| crystal | symmetry | system | theory | remark | result | observed |
|---|---|---|---|---|---|---|
| hexagonal Ta2VN3 | P-62m | - | LDA (VWN) | - | density of states within about 0.2 eV of the Fermi level 0.208 states/eV per atom | - |
| rhombohedral PbGeSeTe | R3m | on the lattice of PbSnSeTe | PBEsol | - | mean distance to the nearest neighbour 2.942 Å; mean distance from the Ge site to its 6 nearest neighbours 3.005 Å | - |
| ZrNbSi2 | R-3m | - | PBE | doubtful: it includes the strain energy of another functional's geometry | formation energy -0.48 eV per atom | - |
| bcc V | - | - | PBEsol | - | Poisson's ratio (Hill average) 0.416; longitudinal speed of sound in a polycrystal 6.122 km/s; transverse speed of sound in a polycrystal 2.320 km/s; elastic Debye temperature 333.6 K | Poisson's ratio = 0.35 (bcc), longitudinal speed of sound = 6000 m/s (bcc), transverse speed of sound = 2.806 km/s (298 K, quasi-isotropic), Debye temperature = 399 K (compiled low-temperature limit) |